Computed values

| formula | space group | case | method | remark | result | lab value |
|---|---|---|---|---|---|---|
| TiMnTe4 | C2/m | pressurized to 8 GPa | rev-vdW-DF2 | - | V/N 22.2 Å^3/atom | - |
| Pu2O2S | P-3m1 | +2.4% uniaxial strain along [0001], other dimensions held | optPBE-vdW | without LO-TO splitting | highest Γ-point phonon frequency 377 cm^-1 | - |
| Ta2Cr2AlC3 | P6_3/mmc | +1% (0001) biaxial strain, out-of-plane dimension fixed | PBEsol | - | density of states N(E) averaged over approximately EF ± 0.4 eV 0.473 states/eV per atom; spin polarization near the Fermi level 9.65 %; largest single-site spin moment (m_max) 1.073 Bohr magnetons; strain-induced change in total energy 3.115 meV/atom; ⟨σ∥⟩ (tension positive) 4.782 GPa | - |
| UCo4Sn | F-43m | ε_[111] = +0.5%, uniaxial | TASK | - | computed electronic band gap 0.00 eV | - |
| TiSiP | P4/nmm | - | LDA | - | V/N 14.1 Å^3/atom | - |
| C17H22B10 | P-1 | pressurized to 4 GPa | HSE06+D3(BJ) | doubtful | directional harmonic mean hole mass ⟨1/mh*⟩⁻¹ 2.436 mₑ | - |
| Ta3CoBi | P21/m | on the lattice of Zr3CoBi | r2SCAN | - | ⟨dNN⟩ 2.616 Å; avg. 1NN shell distance (Ta site) 2.873 Å | - |
| SrSn2Se3 | Immm | ε_[010] = +1.2%, uniaxial | HSE03 | - | computed electronic band gap 0.87 eV | - |
| NaNi2Ga | P63/mmc | - | r2SCAN | - | density of states N(E) averaged over approximately EF ± 0.2 eV 0.601 states/eV per atom; Voigt–Reuss–Hill shear modulus 25.46 GPa; VRH Young's modulus 65.23 GPa; elastic constant C11 185.0 GPa; elastic constant C12 73.75 GPa; elastic constant C13 -0.62 GPa | - |
| Ti6CrSb2 | Amm2 | - | r2SCAN | doubtful: the average over energy may be far from the value at the Fermi level itself, and can even change the other way | density of states N(E) averaged over approximately EF ± 0.2 eV 1.004 states/eV per atom | - |
| Pd5CuP | P4/mmm | - | HSE06 | - | computed electronic band gap 0.00 eV | - |
| magnesium tetraboride | Pnma | biaxial ε∥ = +3.6%, (001) plane | HSE06 | - | cell length a 5.646 Å; b-axis length 4.531 Å; unit-cell edge length c 7.222 Å; density 2.428 g cm⁻³; ⟨dNN⟩ 1.864 Å; shortest bond length from Mg to its first coordination sphere 2.352 Å | MgB4 (Pnma): a = 5.464, b = 4.428, c = 7.472 Å (diffraction, on the paper's own axes); unstrained MgB4 (Pnma): density = 2.495 g/cm³ (pycnometry) |